* Mn₄CuC₂As [#187]: PET-OMat-S (machine-learned potential) shear modulus (Hill average) 51.57 GPa, Young's modulus (Hill average) 139.7 GPa, elastic constant C11 247.0 GPa, elastic constant C12 123.0 GPa, elastic constant C13 126.0 GPa, elastic constant C33 201.6 GPa
* K2AgAuTe2 [C2/m]: LDA electron effective mass 0.33 m_e
* Y₄SnN₅ [#87]: PET-MAD-S 1.6 (machine-learned potential) shear modulus (Hill average) 108.0 GPa, Young's modulus (Hill average) 258.5 GPa, elastic constant C11 271.9 GPa, elastic constant C12 57.48 GPa, elastic constant C13 76.53 GPa, elastic constant C33 319.4 GPa
* Ba2CuO3 [Immm], -1.6% biaxial strain in the (001) plane: r²SCAN density of states within about 0.2 eV of the Fermi level 0.117 states/eV per atom, energy relative to the unstrained cell 4.897 meV/atom, mean in-plane stress, positive in tension -2.713 GPa
* Mg2Cd2ZnSe5 [Imm2]: PET-OMat-S (machine-learned potential) shear modulus (Hill average) 17.67 GPa, Young's modulus (Hill average) 47.05 GPa, Poisson's ratio (Hill average) 0.332, longitudinal speed of sound in a polycrystal 3.969 km/s, transverse speed of sound in a polycrystal 1.993 km/s, elastic Debye temperature 220.8 K
* AsO₂ [#53], P = 3 GPa: vdW-DF-C09 volume 13.1 Å³/atom [experimental value: AsO2 (Pnma) at ambient pressure: volume 13.63 Å³/atom (diffraction)]
* Hf₅Bi₄ [#87], (001) biaxial strain, ε = +1.6%: r2SCAN+rVV10 calculated band gap 0.00 eV
* C10H10AuN2Te8 [P-1]: rev-vdW-DF2 formation energy 0.25 eV/atom